PBE run on Co3Pd2Ni2 (No. 160), -0.8% biaxial strain in the (0001) plane finished: net spin moment = 1.03 μB per atom
SevenNet-l3i5+D3(BJ) (machine-learned potential) run on anti-Ruddlesden-Popper Sr4P2O (I4/mmm) finished: enthalpy of formation = -1.61 eV/atom
PBE+D3(BJ) run on zirconium(IV) sulfide (ZrS2) (No. 164), -1.5% biaxial strain in the (0001) plane finished: electron effective mass m* = 0.49 m_e
LDA run on Sb4S3Te3 (C2/m) (remark: doubtful: it includes the strain energy of another functional's geometry) finished: enthalpy of formation = -0.23 eV/atom
PET-MAD-S 1.6 (machine-learned potential) run on PtPdTe4 (No. 10) finished: cell volume per atom = 25.8 A^3/atom
PBEsol run on InAlPAs (No. 25), +4.5% shear strain between [100] and [001] finished: mean nearest-neighbour distance = 2.442 angstrom, shortest As–neighbor distance in the first coordination shell = 2.460 angstrom, maximum distance from As to its first-shell neighbors = 2.621 angstrom
PBE run on Ti2TaNbRu4 (No. 123), +0.8% biaxial strain in the (001) plane finished: density of states within about 0.2 eV of the Fermi energy = 0.762 states/eV per atom, average in-plane stress (tensile positive) = 2.715 GPa
LDA run on ScB5N6 (No. 187) (remark: doubtful: it includes the strain energy of another functional's geometry) finished: enthalpy of formation = -0.58 eV/atom
LDA run on Fe4Ni (No. 69) finished: maximum distance from Ni to its first-shell neighbors = 2.377 angstrom
LAK run on La2Co2AlAs (No. 99) finished: density of states within about 0.2 eV of the Fermi energy = 0.667 states/eV per atom, near-E_F spin polarization = -44.18 %, largest single-site spin moment (m_max) = 1.262 μ_B
HSE06@PBE run on Hf2ZrS6 (No. 12), +0.5% biaxial strain in the (001) plane finished: computed smallest valence-to-conduction band gap at the same k-point = 1.937 eV
PBEsol run on Ga3AsSb2 (Imm2), on the lattice of In3AsSb2 finished: mean nearest-neighbour distance = 2.692 angstrom, mean Ga-site bond distance (CN = 4) = 2.763 angstrom
PBE run on Pb2Sn2SeSTe2 (No. 6), -1% biaxial strain in the (001) plane (remark: doubtful: the gap is so narrow that the bands may be inverted) finished: hole effective mass m_h* harmonically averaged over directions = 0.230 m_e
PBE+D3(BJ) run on TaMoSSe3 (No. 156), +0.5% biaxial strain in the (0001) plane finished: density of states within about 0.2 eV of the Fermi energy = 0.442 states/eV per atom, energy difference ΔE with respect to the unstrained lattice = 0.615 meV per atom, average in-plane stress (tensile positive) = 1.122 GPa
PBE run on PbNb2O6 (R3), +0.5% biaxial strain in the (0001) plane finished: cell volume per atom = 14.4 A^3/atom [experimental value: unstrained PbNb2O6 (R3m): volume 13.62 Å³/atom (diffraction)]
EAM (force field) run on L12 FeNi3 finished: cell volume per atom = 11.1 A^3/atom [experimental value: volume 11.14 Å³/atom (diffraction)]
r2SCAN+D3(BJ) run on InAlGaN3 (Cm) (remark: doubtful) finished: hole effective mass m_h* harmonically averaged over directions = 0.517 m_e
PBEsol run on Al3V3N8 (Pm), +0.5% biaxial strain in the (100) plane finished: computed smallest valence-to-conduction band gap at the same k-point = 0.682 eV
revPBE run on MoRe3 (No. 187) finished: density of states within about 0.2 eV of the Fermi energy = 1.012 states/eV per atom, mean Fermi velocity ⟨v_F⟩ = 4.052 10⁵ m/s
PBE run on Hf2Pt2Se3S5, 2D form finished: electron effective mass m* = 0.69 m_e
PBE run on zinc-blende InP (F-43m), -3% biaxial strain in the (001) plane finished: crystallographic density D_x = 4.728 g/cm^3, mean nearest-neighbour distance = 2.555 angstrom, shortest P–neighbor distance in the first coordination shell = 2.555 angstrom, maximum distance from P to its first-shell neighbors = 2.555 angstrom, lattice strain Δd/d_0 of the (001) planes = 3.107 % [experimental value: unstrained InP (F-43m): density 4.78 g/cm³ (single crystal, 298 K)]
GW (G0W0 from PBEsol) run on aluminum arsenide (AlAs), +1.6% biaxial strain in the (110) plane finished: computed E_g = 1.86 eV [experimental value: unstrained AlAs (F-43m): band gap 2.17 eV (298 K)]
PBE run on AuPbO2 (No. 194), +1.6% uniaxial strain along [0001] finished: computed E_g = 0.00 eV
MACE-MPA-0+D3(BJ) (machine-learned potential) run on LiPO2H2 (No. 12) (remark: doubtful: it relaxed to a cell whose proportions differ from the given one's by over 8%) finished: enthalpy of formation = -1.53 eV/atom
r2SCAN run on Sn4AlInN2 (P-6m2) finished: enthalpy of formation = 0.39 eV/atom
CHGNet 0.3.0 (machine-learned potential) run on rock-salt strontium telluride (No. 225) finished: cell volume per atom = 37.7 A^3/atom
PBEsol run on VNiP (F-43m) (remark: without LO-TO splitting) finished: highest phonon wavenumber at q = 0 (without LO–TO splitting) = 294 cm-1
PBEsol run on defect chalcopyrite cadmium thioaluminate (No. 82), +1.2% biaxial strain in the (110) plane (remark: doubtful) finished: hole effective mass m_h* harmonically averaged over directions = 1.425 m_e
PBE+D3(BJ) run on Hf2ZrSe3Te3 (No. 8), +1% uniaxial strain along [010] finished: cell volume per atom = 26.9 A^3/atom
HSE06@PBE run on α-lithium hexahydroaluminate, +3% uniaxial strain along [0001] finished: computed smallest valence-to-conduction band gap at the same k-point = 4.824 eV
PBE run on ordered W0.5Mo0.5Se2, 2D form, +0.75% uniaxial strain in its plane, at right angles to a shortest lattice vector finished: energy difference ΔE with respect to the unstrained lattice = 0.520 meV per atom, σ_2D (uniaxial, tensile positive) = 0.800 N/m
PBEsol run on Hf2CSi (Pmmn) finished: density of states within about 0.2 eV of the Fermi energy = 0.260 states/eV per atom